Simulation summary

Mo1 S6 W2 (Cm, no. 8), -1.2% biaxial strain in the (001) plane
functional: PBE+D3(BJ)
longest distance from W to its first shell of neighbours: 2.411 Å
strain normal to the (001) plane: 0.327 %

Al1 Cu1 Pt1 Ti1 (P4mm, no. 99)
functional: PBEsol
remark: without LO-TO splitting
highest zone-center phonon: 316 cm-1

Bi1 Co1 O2 S1 (Pmm2, no. 25), at 3 GPa
functional: rev-vdW-DF2
lattice constant a: 3.510 Å
lattice constant b: 4.210 Å
lattice constant c: 4.833 Å
density: 7.718 g/cm³
mean distance to the nearest neighbour: 2.045 Å
shortest distance from Bi to its first shell of neighbours: 2.510 Å

Ni3IrGe2Si2 (I4mm), -3% uniaxial strain along [110], other dimensions held
functional: optB88-vdW
calculated band gap: 0.00 eV

2H-SiC (P63mc)
functional: MEAM (force field)
bulk modulus: 229 GPa
experimental value: SiC (β, F-43m): bulk modulus = 220 GPa

Al1 C2 Ga1 Ti4 (P-6m2, no. 187)
functional: PBEsol
density of states within about 0.2 eV of the Fermi level: 0.339 states/eV per atom

Nb2 O5 (Pmm2, no. 25)
functional: PBE
lattice constant a: 3.839 Å
lattice constant b: 7.415 Å
lattice constant c: 6.234 Å
density: 4.975 g/cm³
mean distance to the nearest neighbour: 1.927 Å
shortest distance from O to its first shell of neighbours: 1.889 Å
experimental value: Nb2 O5 (phase not stated): density = 4.47 g/cm³

Al2 La1 O6 Y1 (R32, no. 155), -3% biaxial strain in the (10-10) plane, other dimensions held
functional: PBEsol
remark: doubtful: the cells may differ in a second way, such as a distortion that only some of them made, so their differences needn't come from the stated change
shortest distance from Y to its first shell of neighbours: 2.266 Å
longest distance from Y to its first shell of neighbours: 2.297 Å

NbN (Fm-3m), at 9 GPa
functional: MS2
elastic constant C44: 76.92 GPa
Poisson's ratio (Hill average): 0.330
longitudinal speed of sound in a polycrystal: 8.135 km/s
transverse speed of sound in a polycrystal: 4.098 km/s
elastic Debye temperature: 621.9 K
experimental value: NbN (Fm-3m) at ambient pressure: C44 = 117 GPa (295 K, neutron scattering), Poisson's ratio = 0.26 (sound velocity), Debye temperature = 363 K (calorimetric, heat capacity); NbN (hexagonal epsilon-NbN, P63/mmc) at ambient pressure: longitudinal speed of sound = 8.77 km/s (ceramic, 300 K, ultrasonic interferometry), transverse speed of sound = 4.91 km/s (ceramic, 300 K, ultrasonic interferometry)

MgCdZnSe3 (P3m1), on the lattice of MgCdZnS3
functional: r2SCAN
electron effective mass: 0.16 m_e

Ga4Se3S (R3m), +1.6% biaxial strain in the (0001) plane, other dimensions held
functional: r2SCAN
calculated band gap: 1.07 eV

Ba3HfSn2O9 (P-3m1)
functional: PBEsol
density: 7.607 g/cm³
mean distance to the nearest neighbour: 2.235 Å
lattice constant a: 5.848 Å
lattice constant c: 7.163 Å
mean distance from the Hf site to its 6 nearest neighbours: 2.062 Å

Mo1 Pt1 S4 (C2/m, no. 12)
functional: GFN1-xTB (tight binding)
remark: doubtful: it relaxed to a cell whose proportions differ from the given one's by over 8%
calculated band gap: 0.00 eV

O3 Y2 (P6/mmm, no. 191)
functional: revPBE
volume: 19.0 Å³/atom
experimental value: O3 Y2 (Ia-3): volume = 14.90 Å³/atom (295 K, diffraction)

Ag1 Cu1 In2 (P4mm, no. 99)
functional: LDA
volume: 18.6 Å³/atom

Nb1 Zn1 (P4/mmm, no. 123)
functional: PBEsol
elastic Debye temperature: 385.1 K

tetragonal BaO2 (I4/mmm, no. 139)
functional: PBE0@PBE
calculated smallest direct gap: 4.659 eV

Ge1 Mg2 O4 Zn1 (P4mm, no. 99)
functional: MACE-MPA-0 (machine-learned potential)
lowest optical phonon at the zone centre (negative if imaginary): -220.3 cm⁻¹

Mo1 S4 W1, isolated sheet, +4% biaxial strain in its plane
functional: PBE
calculated smallest direct gap: 1.335 eV

Al1 Fe5 Ho2 Y3 (Cmcm, no. 63)
functional: PBE
volume: 19.8 Å³/atom

Hf2SnSiO8 (I-4m2)
functional: PBE
electron effective mass: 0.55 m_e

gray selenium (Se)
functional: optB88-vdW
calculated smallest direct gap: 0.549 eV
experimental value: smallest direct gap = 1.95 eV (at an unstated temperature)

Ga1 In5 S1 Se5 (P3m1, no. 156)
functional: HSE06@PBE
calculated band gap: 0.83 eV

TlGeI3 (R3m), +0.8% uniaxial strain along [0001]
functional: r2SCAN
volume: 43.9 Å³/atom